Simulation summary

According to PET-OMat-S (machine-learned potential), VMn$_{3}$Sn$_{2}$C$_{2}$ (No. 156) (remark: without LO-TO splitting) has a highest zone-center phonon frequency of 619 cm-1.
According to HSE06 hybrid DFT, HgAg$_{2}$SiTe$_{4}$ (No. 121) has a calculated smallest direct gap of 0.642 eV.
According to GGA-PBEsol, Rh$_{2}$PtInB (No. 123) has a lowest optical phonon at the zone centre (negative if imaginary) of 86.14 cm⁻¹.
According to r2SCAN+SOC, SrZn$_{3}$Al$_{4}$ (No. 123) has a volume of 19 Å³/atom.
At the HSE06 hybrid DFT level, BaCaIrAgN (No. 74) shows a volume of 23 Å³/atom.
According to MACE-MPA-0 (machine-learned potential), AlIn$_{5}$SbAs$_{5}$ (No. 1) has a formation energy of -0.1 eV/atom.
According to r2SCAN meta-GGA, Mg$_{2}$HgN$_{2}$ (No. 139) has a calculated band gap of 0.0 eV.
According to HSE06 hybrid DFT, Rb$_{2}$LiAlF$_{6}$ (No. 225) has a density of 3.928 g/cm³, a mean distance to the nearest neighbour of 2.086 Å, a lattice constant a of 8.139 Å and a mean distance from the Al site to its 6 nearest neighbours of 1.836 Å.
According to PET-OMAD-S (machine-learned potential), ordered Mg$_{0.5}$Zn$_{0.5}$O (No. 123) (+1% strain along [110], no Poisson relaxation) has an energy relative to the unstrained cell of 0.775 meV/atom and a uniaxial stress, positive in tension of 2.522 GPa.
At the HSE06 hybrid DFT level, SrLiZn (No. 129) (same cell size and shape as SrMgZn) shows a density of states within about 0.2 eV of the Fermi level of 0.697 states/eV per atom.
At the r2SCAN meta-GGA level, BaCuSi$_{2}$P$_{3}$ (No. 11) shows a lattice constant a of 4.558 Å, a lattice constant b of 10.20 Å, a lattice constant c of 6.960 Å, a density of 3.800 g/cm³, a mean distance to the nearest neighbour of 2.406 Å and a β of the conventional cell of 109.0 °.
At the DFT-LDA level, NiAlP (No. 216) shows an elastic constant C44 of 78.94 GPa, a Poisson's ratio (Hill average) of 0.352, a longitudinal speed of sound in a polycrystal of 6.770 km/s, a transverse speed of sound in a polycrystal of 3.238 km/s and an elastic Debye temperature of 462.1 K.
According to DD-RSH-CAM, tribarium tungstate (No. 12) has a calculated band gap of 5.3 eV.
In the lab, unstrained GaS (P63/mmc) shows a volume of 21.57 Å³/atom (diffraction). At the SevenNet-l3i5 (machine-learned potential) level, GaS (Pnnm) (+2% uniaxial strain along [100]) shows a volume of 24 Å³/atom.
At the HSE06 hybrid DFT level, BaInGa$_{3}$ (No. 119) (+2% (001) biaxial strain) (remark: without LO-TO splitting) shows a highest zone-center phonon frequency of 201 cm-1.
According to r2SCAN meta-GGA, Hf$_{2}$ZrInC (No. 123) has a formation energy of -0.6 eV/atom.